Computed values

ordered NaI0.5Cl0.5 (R-3m) was studied in r2SCAN, where its r2SCAN band gap without spin-orbit coupling equals 3.90 eV.
Within r2SCAN, RbCdClF2 (P4mm) is found to have a r2SCAN band gap without spin-orbit coupling of 4.05 eV.
AgBiP2S6 (P-1) was studied in r2SCAN, where its r2SCAN band gap without spin-orbit coupling equals 1.38 eV. Measurements on it find a band gap of 1.7 eV (powder, 295 K, diffuse reflectance).
BiBO3 (P2/c) was studied in r2SCAN, where its r2SCAN band gap without spin-orbit coupling equals 3.06 eV.
CsAt2F (P4/mmm) was studied in r2SCAN, where its r2SCAN band gap without spin-orbit coupling equals 0.94 eV.
Within r2SCAN, Na2ReO3 (P63/mcm) is found to have a r2SCAN band gap without spin-orbit coupling of 2.29 eV.
AgAsS (Pnma) was studied in r2SCAN, where its r2SCAN band gap without spin-orbit coupling equals 0.11 eV.
pyrophyllite dehydroxylate (Al2Si4O11) was studied in r2SCAN, where its r2SCAN band gap without spin-orbit coupling equals 4.96 eV.
C16H18Cl2N2O10Pd (P-1) was studied in r2SCAN, where its r2SCAN band gap without spin-orbit coupling equals 2.55 eV.
Within r2SCAN, C2H9AsN4O4S (P-1) is found to have a r2SCAN band gap without spin-orbit coupling of 3.72 eV.
Within r2SCAN, KSrPSe4 (P21/m) is found to have a r2SCAN band gap without spin-orbit coupling of 1.91 eV.
C10H8CaF4O6 (C2/c) was studied in r2SCAN, where its r2SCAN band gap without spin-orbit coupling equals 3.58 eV.
Nb2Ru2SbAs (Pm) was studied in r2SCAN, where its r2SCAN band gap without spin-orbit coupling equals 0.48 eV.
Within r2SCAN, CaLuO(BO3) (Pnma) is found to have a r2SCAN band gap without spin-orbit coupling of 4.85 eV.
Within r2SCAN, Bi3BO6 (Pnma) is found to have a r2SCAN band gap without spin-orbit coupling of 2.58 eV.
Within r2SCAN, CuBS2 (P21) is found to have a r2SCAN band gap without spin-orbit coupling of 1.20 eV. When CuBS2 (I-42d) is measured, the band gap is 3.61 eV (powder, UV-Vis diffuse reflectance).